DFT results

SiO2 (P2_1/c, no. 14); PBEsol; volume per atom 16.4 A^3/atom [lab value: SiO2 (P3221): volume = 12.56 Å³/atom (diffraction)]
Nb4Au intermetallic (Fmmm, no. 69), uniaxial [001] strain of -2.4%; r²SCAN; a-axis lattice constant 3.472 angstrom; cell length b 4.452 angstrom; unit-cell edge length c 22.86 angstrom; ρ_calc 10.69 g/cm³; nearest-neighbor distance averaged over all atoms 2.823 angstrom; shortest center-to-vertex distance in the Au coordination polyhedron 2.823 angstrom
CaZn3O4 (P1), P1 order with 42% unlike pairs; SevenNet-l3i5 (machine-learned potential) (remark: doubtful: a label or description may not fit the structure that was computed); ΔE vs. Cm order 0.001 meV atom⁻¹
ZrPd3Si5 (zirconium palladium silicide) (Imm2, no. 44); LAK; electronic DOS in a window of about ±0.2 eV centered on the Fermi energy 0.293 states/eV per atom
Hg4MgSeTe4 (R3m, no. 160); PBEsol; volume per atom 33.2 A^3/atom
La2PdCu (P4/mmm); r²SCAN; compression modulus 64 GPa
Hg3Cd4S6Se (R3m, no. 160); PBEsol; E_form -0.43 eV per atom
ScInS2 (scandium indium sulfide) (P6_3/mmc, no. 194), +0.5% (10-10) biaxial strain; r²SCAN; volume per atom 22.7 A^3/atom
WCu3Ni4 intermetallic (I4/mmm, no. 139); OFR2; electronic DOS in a window of about ±0.2 eV centered on the Fermi energy 0.620 states/eV per atom
MnNi2Al3 (P4/mmm); HSE06 (remark: doubtful: the cell isn't fully relaxed); net magnetization 0.01 Bohr magnetons per atom
Y3NbO7 (yttrium niobium oxide) (Pnma, no. 62); LDA (remark: doubtful: it includes the strain energy of another functional's geometry); E_form -3.70 eV per atom
C14H4Te12 (P-1, no. 2), at 4.5 GPa; r2SCAN+D3(BJ); volume per atom 17.4 A^3/atom